First-principles data

In₂PAs (P-4m2) by GW (G₀W₀@PBE) => computed band gap 0.78 eV
MgZnSi₂N₄ (P2₁), under uniaxial strain of -3% in the [001] direction by HSE06@PBE => computed band gap 5.11 eV
WMo3S8 (Pmm2), -1.2% biaxial strain in the (010) plane by PBE+D3(BJ) => computed band gap 0.81 eV
Li₄In₂GaAs (R-3m), under uniaxial strain of +0.8% in the [11-20] direction by GGA-PBEsol => computed band gap 0.00 eV
RuGe (Pm-3m), under uniaxial strain of -1.2% in the [001] direction by MS2 => computed band gap 0.00 eV; vs measured: unstrained RuGe (B20 cubic, P213): band gap = 0.15 eV (ceramic, electrical resistivity)
ScInN₂ (R-3m), (0001) in-plane biaxial strain of -2% by r2SCANh => computed band gap 2.84 eV
CdZnS₂ (P6₃mc) by GW (G₀W₀@PBE) => computed band gap 2.31 eV
BaS (P63/mmc), started as NiAs type by HSE03 => computed band gap 3.13 eV; vs measured: BaS (NaCl type, Fm-3m): band gap = 3.81 eV (single crystal, 2 K, indirect, X conduction band to Gamma valence band)
caesium lead bromide (Pm-3m), fixed CsPbI₃ cell by HSE => computed band gap 2.85 eV
In₃GaO₆ (R3), (11-20) in-plane biaxial strain of +2.4% by HSEsol => computed band gap 2.66 eV
GeSb₂SeTe₃ (R3m), (0001) in-plane biaxial strain of -1.5% by HSEsol (remark: doubtful: the gap is so narrow that the bands may be crossed or inverted) => computed band gap 0.13 eV
In₂Al₃As₄Sb (R3m), under uniaxial strain of +0.8% in the [11-20] direction by GGA-PBEsol => computed band gap 0.24 eV
Ge₄SSe₃ (Pm), under uniaxial strain of +2.4% in the [100] direction by r²SCAN => computed band gap 1.33 eV; vs measured: GeS0.25Se0.75 (alloy, Pnma): band gap = 1.27 eV (nanostructure, diffuse reflectance)
NbNi₉Ga₂ (P4/mmm), (001) plane strained biaxially by +2%, remaining dimensions unchanged by GGA-PBEsol => computed band gap 0.00 eV
scandium orthotantalate (Pnc2) by HSE06+D3(BJ) => computed band gap 5.23 eV
beta-trisilicon tetranitride by mBJ => computed band gap 5.79 eV; vs measured: Si3N4 (amorphous): band gap = 5.0 eV (298 K)
wurtzite CdTe (P63mc) by LDA => computed band gap 0.53 eV; vs measured: CdTe (wurtzite, P63mc): band gap = 1.53 eV (nanostructure, micro-photoluminescence)
Ti2Nb3CN4 (Immm), +1.2% biaxial strain in the (010) plane by GGA-PBEsol => computed band gap 0.00 eV
In₂Al₃NP₄ (Cm), (010) plane strained biaxially by +2%, remaining dimensions unchanged by GGA-PBEsol => computed band gap 0.36 eV
GeSi₅N₈ (Pm), (001) plane strained biaxially by +2%, remaining dimensions unchanged by GGA-PBEsol => computed band gap 3.61 eV
Li₆SnWS₈ (P-42m), fixed Li₆GeWS₈ cell by HSE (remark: doubtful: the step to a band edge, which was taken from another method's bands, may not hold here) => computed band gap 0.69 eV
Hf2ZrTiSe8 (P-3m1), +2.4% biaxial strain in the (0001) plane by LDA (remark: doubtful: the gap is so narrow that the bands may be crossed or inverted) => computed band gap 0.04 eV
Ruddlesden-Popper Sr2SnO4 (I4/mmm), +1.5% biaxial strain in the (001) plane by HSE06@PBE => computed band gap 3.97 eV; vs measured: unstrained Sr2SnO4 (Cmce): optical gap = 4.6 eV (roughly, at an unstated temperature, by optical absorption)
BaSrHfTiO₆ (F-43m) by GGA-PBE => computed band gap 2.50 eV
BiSi₃ (Im-3m), (001) plane strained biaxially by +2%, remaining dimensions unchanged by WC => computed band gap 0.00 eV
Cs₂MnTe₂ (Ibam) by SCAN => computed band gap 1.84 eV
Sb₂Se₂Te (R-3m) by GW (G₀W₀@PBE) => computed band gap 0.31 eV
PtNi3Ge4 (Pmc21), +4.5% uniaxial strain along [100] by GGA-PBEsol => computed band gap 0.00 eV
LiInSeTe (P3m1) by HSE => computed band gap 0.86 eV
Na₃BiSe₃ (P2₁3) by GGA-PBE => computed band gap 1.83 eV
Ti2BiAlO6 (P4/mmm), at 2.5 GPa by BLYP => computed band gap 0.00 eV
TaTiGeSi₃ (C2) by LDA => computed band gap 0.00 eV